Computed values

Calculations on Ca6GaN5 [P63/mcm, No. 193] with r2SCANh yield a formation enthalpy of -0.96 eV per atom. With HSEsol, we obtain for ordered CdBr0.75Cl1.25 [P-3m1, No. 164] a formation enthalpy of -1.16 eV per atom. With DFT-PBE, we obtain for LuN2O2Re [Cmcm, No. 63] a total magnetic moment per atom of 0.00 Bohr magnetons per atom. Calculations on BCo [I41/amd, No. 141] with DFT-r2SCAN yield a V/N of 7.7 A^3/atom. As measured, BCo (Pnma) has a volume of 7.86 Å³/atom (diffraction). With DFT-r2SCAN, we obtain for B6S [R-3m, No. 166] a density of 2.59 g cm⁻³ and a cohesive energy (E_coh) of 6.01 eV per atom. With DFT-r2SCAN, we obtain for C2GaTa3 [P-3m1, No. 164] a V/N of 13.2 A^3/atom. With r2SCAN+rVV10, we obtain for TaO2Cl [Cmcm] a V/N of 17.9 A^3/atom. With r2SCAN+rVV10, we obtain for I8Na6Pd [Fm-3m, No. 225] a total magnetic moment per atom of 0.00 Bohr magnetons per atom. Calculations on O6Tb2Te [P-31m, No. 162] with DFT-r2SCAN (remark: 4f moments left out) yield a total magnetic moment per atom of 0.00 Bohr magnetons per atom. With r2SCAN+rVV10, we obtain for ReH3CO3 [Pmn21, No. 31] a lattice energy UL of 71.8 kJ mol⁻¹ and a lattice energy E_latt excluding the dispersion term of 37.1 kJ mol⁻¹. With DFT-PBE, we obtain for Co2MnS4 [Imma, No. 74] a total magnetic moment per atom of 0.22 Bohr magnetons per atom. Calculations on Gd2Mg2CuAg3 [Pn-3m] with DFT-PBE yield a largest atom-resolved magnetic moment of 7.05 Bohr magnetons, a magnetisation μ0M of 1.02 T, a Fermi-level spin polarization magnitude of 1 % and a magnetic energy difference ΔE = E_other − EFM (lowest-energy other order) of 4 meV per magnetic atom.